Calculated properties

With DFT (r2SCAN), we obtain for InAu2LaGe (P4/nmm) a shear modulus G of 35.7 GPa, an elastic modulus of 95.0 GPa, a negative ratio of transverse to axial strain of 0.33, a mass per unit volume of 10.7 g/cc, a bulk modulus of 92.4 GPa and a universal elastic anisotropy (AU) of 0.63. Calculations on InCo2Y3 (P4/mmm) with DFT (r2SCAN) yield an unscreened free-electron (Drude) plasma energy of 3.77 eV, a smallest eigenvalue of the unscreened plasma frequency tensor of 3.04 eV, a lowest plasmon excitation energy of 12.59 eV, an αs (opaque sample) of 50 %, a VLT (10 nm film) of 24 % and a width of the photon-energy range with hyperbolic dispersion of 0.00 eV. With DFT (r2SCAN), we obtain for Ga2PdCa8 (C2/m) a plasma frequency of 2.04 eV, a root-mean-square Fermi velocity of 2.58 ×10⁵ m/s, a λ × ρ0 of 33.3 ×10⁻¹⁶ Ω m², a minimum plasma frequency of 1.80 eV, a maximum Drude plasma frequency of 2.21 eV and a figure of merit ρλ along the optimal transport axis of 28.8 ×10⁻¹⁶ Ω m². With r2SCAN+rVV10, we obtain for YMgSb (I4/mmm) a Vzz(Sb) of 2.03 ×10²¹ V/m², a η of the EFG at Sb of 0.00, an abs(CQ) for Sb of 26.6 MHz and a frequency of the uppermost Sb NQR line of 7.98 MHz. With r2SCAN+rVV10 shifted to the HSE06 gap, we obtain for WS2 (P-6m2) a long-wavelength refractive index of 3.24, an ion-clamped dielectric constant of 10.5, a n at 589 nm of 3.78, a birefringence Δn at long wavelengths of 0.715, an optical birefringence at 589 nm of 1.246 and a direct optical absorption onset E_onset at 1 μm⁻¹ of 2.27 eV. When WS2 (3R, R3m) is measured, the electronic permittivity is 6.8 (along c, from reflectance at 0.83 um, at liquid-nitrogen temperature). When WS2 (P63/mmc) is measured, the refractive index is 3.75 (at 1550 nm, in the basal plane, spectroscopic ellipsometry) and the size of the birefringence is 1.31 (roughly, optically negative, for light of 1,550 nm, by spectroscopic ellipsometry, on exfoliated multilayer flakes). With DFT (r2SCAN), we obtain for Zr3K2OF12 (R-3m) a computed band gap of 6.34 eV. With hybrid DFT (HSE06), we obtain for Hf3MgN4 (Pm-3m) a computed band gap of 0.00 eV. With r2SCAN+U, we obtain for WScSr2O6 (R-3) a largest on-site spin moment (sphere-integrated) of 0.43 μ_B.